PET-MAD-S 1.6 (machine-learned potential) predicts that tetragonal MoSi₃Ti₃W₂ (I4mm) (remark: without LO-TO splitting) has a highest Γ-point phonon frequency of 385 cm⁻¹.
HSE06@PBE predicts that beta-N₄Si₃ (-2.4% biaxial strain in the (10-10) plane) has a calculated band gap of 5.94 eV. In the lab, unstrained N4Si3 (amorphous) shows a band gap of 5.0 eV (298 K).
PBEsol predicts that AuAg3Sn4 (P2/m) has a volume of 22.4 Å³ per atom.
PBE predicts that tetragonal GdIr₂KS₆ (P4/mmm) (at 4 GPa) (remark: doubtful) has a lattice constant a of 4.532 Å, a lattice parameter c of 9.583 Å, a density of 6.524 g/cc, an average nearest-neighbor distance of 2.485 Å, a shortest bond length from Gd to its first coordination sphere of 2.938 Å and a longest Gd bond length in the first coordination shell of 3.204 Å.
PBEsol gives monoclinic Mg₄O₈TiZr (C2/m) a formation energy of -3.01 eV atom⁻¹.
HSE06@PBE gives monoclinic Na₂O₄SiZn (Pc) (-1.2% biaxial strain in the (001) plane) a calculated band gap of 5.16 eV.
r2SCAN gives rhombohedral AlGaIn₂P₄ (R3m) (at 2 GPa) a lattice constant a of 3.983 Å, a lattice parameter c of 39.16 Å, a density of 4.168 g/cc, an average nearest-neighbor distance of 2.404 Å, a shortest bond length from Al to its first coordination sphere of 2.350 Å and a longest Al bond length in the first coordination shell of 2.405 Å.
PBE predicts that tetragonal MgO₂Pb (P4/nmm) has a formation energy of -1.60 eV atom⁻¹.
PBEsol gives ScInO3 (R32) (remark: doubtful) a hole eff. mass (directional harmonic avg.) of 1.363 m0.
PBE gives chromite (Cr₂FeO₄) (remark: doubtful) a density of states within about 0.4 eV of the Fermi energy of 0.423 states/eV per atom and a spin polarization near the Fermi level of 88.98 %.
PBE predicts that Tl3NbSe4 (I-43m) has a static dielectric constant of 22.6.
rSCAN gives orthorhombic O₁₂TeW₃ (Pmmm) a calculated E_g (direct) of 1.562 eV.
PBEsol predicts that B2 ScRu (Pm-3m) (+2% biaxial strain in the (111) plane) has a volume of 16.2 Å³ per atom. In experiments on unstrained ScRu (Pm-3m), the volume is 16.43 Å³/atom (diffraction).
RPBE predicts that ZrTi3N4 (Pm-3m) (+1% uniaxial strain along [001]) has a volume of 10.6 Å³ per atom.
PBE+U gives SrMnZnF6 (P-31c) a volume of 15.4 Å³ per atom.
TPSS predicts that tetragonal As₂KMg₂Na (P4mm) has an electron effective mass of 0.15 m0.